Calculated properties

DFT-r2SCAN gives AgCoCl3 (space group R-3c, rhombohedral) a largest atomic moment of 2.56 μB, a magnetisation of 0.00 T and a lead of parallel spins over the best other order of -66 meV per magnetic atom.
DFT-HSE06 gives Ba2PbUO6 (space group Fm-3m, cubic) a computed least direct gap of 2.58 eV.
HSE06+D3 predicts that PbO (space group Pmn21, orthorhombic) has an energy of formation of -1.01 eV per atom. In the lab, PbO (P4/nmm) shows a formation enthalpy of -219.2 kJ/mol (red form).
r²SCAN+rVV10 gives Rb2PdI5 (space group Cmmm, orthorhombic) a density of 4.55 g/cm³, an energy above competing phases of 22 meV/atom, a cohesive energy of 2.62 eV/atom and a states at Fermi level of 0.16 per eV per atom.
DFT-HSE06 gives KPd2Te3 (space group R-3m) a computed least direct gap of 0.54 eV.
DFT-r2SCAN gives ordered LiBa0.5Ca0.5N (space group P-4m2, tetragonal) a density of 3.42 g/cm³, an energy above competing phases of 22 meV/atom and a cohesive energy of 3.44 eV/atom.
DFT-r2SCAN predicts that NbCoNi (space group Imma, orthorhombic) has a volume of 12.9 Å³ per atom.
r²SCANh predicts that NaMnO2 (space group I41/amd, tetragonal) has a computed band gap of 0.65 eV.
DFT-r2SCAN predicts that Cs2CaZr2F12 (space group R-3m, rhombohedral) has a volume of 19.7 Å³ per atom.
r²SCAN+rVV10 predicts that ThSeS (space group P-62m, hexagonal) has a volume of 23.5 Å³ per atom.
r²SCAN+rVV10 gives Tl4PbSe4 (space group P21/c, monoclinic) a net moment of 0.00 μB per atom.
r²SCAN+D4 predicts that PaXeF9 (space group P-1, triclinic) has an energy of formation of -2.50 eV per atom.
r²SCAN+rVV10 predicts that KCaFe4As4 (space group P4/mmm, tetragonal) has a computed band gap of 0.00 eV. In experiments on it, the band gap is 0 eV (1144 type, a metal, no gap).
DFT-HSE06 gives AlThNbO6 (space group Cm, monoclinic) a volume of 12.9 Å³ per atom.
DFT-r2SCAN gives ordered LiMg0.5Cd0.5 (space group F-43m, cubic) an energy of formation of -0.18 eV per atom.
DFT-r2SCAN predicts that BaRh3PbBi (space group P-6m2, hexagonal) has a net moment of 0.00 μB per atom.
r²SCAN+rVV10 gives KLaSe2 (space group R-3m, rhombohedral) a density of 4.38 g/cm³, an energy above competing phases of -104 meV/atom and a cohesive energy of 4.74 eV/atom.
DFT-r2SCAN gives U2BN2 (space group I4/mmm) an energy of formation of -1.00 eV per atom.
DFT-HSE06 gives AgTaS3 (space group Cmcm) a computed band gap of 0.45 eV.
r²SCAN+U+rVV10 predicts that RbMnCl4 (space group P21/c, monoclinic) has a largest atomic moment of 3.76 μB, a magnetisation of 0.28 T and a lead of parallel spins over the best other order of 2 meV per magnetic atom.
DFT-HSE06 predicts that LuAlO3 (space group P63/mmc) has an energy of formation of -3.27 eV per atom.
r²SCAN+U gives LiCrTcO4 (space group C2221, orthorhombic) a largest atomic moment of 2.41 μB, a magnetisation of 0.00 T and a lead of parallel spins over the best other order of -118 meV per magnetic atom.
DFT-PBE predicts that Ir2Sb (space group Fm-3m, cubic) has a density of 15.04 g/cm³, an energy above competing phases of 362 meV/atom, a cohesive energy of 5.60 eV/atom and a states at Fermi level of 0.34 per eV per atom.
r²SCAN+rVV10 predicts that LaBi2I5 (space group P21/m, monoclinic) has an energy of formation of -1.03 eV per atom.
r²SCAN+rVV10 gives CsSn2Cl5 (space group I4/mcm, tetragonal) a volume of 30.0 Å³ per atom. In experiments on it, the volume is 30.91 Å³/atom (diffraction).
DFT-PBE gives Sc3SnB4 (space group Pmmm, orthorhombic) a density of 4.81 g/cm³, an energy above competing phases of 126 meV/atom, a cohesive energy of 5.73 eV/atom and a states at Fermi level of 0.36 per eV per atom.
r²SCAN+rVV10 predicts that Tl4InAs3 (space group P1, triclinic) (spin polarization neglected) has a density of 8.54 g/cm³, a cohesive energy of 2.70 eV/atom and a states at Fermi level of 0.038 per eV per atom.
DFT-r2SCAN predicts that MnFeBe4 (space group P-3m1, trigonal) has a net moment of 0.00 μB per atom.
r²SCAN+U gives Cs4K3NiO2(O2)3 (space group P-1, triclinic) a density of 3.97 g/cm³, an energy above competing phases of 66 meV/atom and a states at Fermi level of 0.38 per eV per atom.
DFT-r2SCAN gives BaLa2Zn3Sn3 (space group P63/mmc, hexagonal) an energy of formation of -0.70 eV per atom.
DFT-r2SCAN gives LiYb2Pb (space group Fm-3m, cubic) a volume of 27.1 Å³ per atom.
DFT-PBE predicts that LiH (space group P42/mnm, tetragonal) has a volume of 10.2 Å³ per atom. In experiments on LiH (Fm-3m), the volume is 8.16 Å³/atom (diffraction).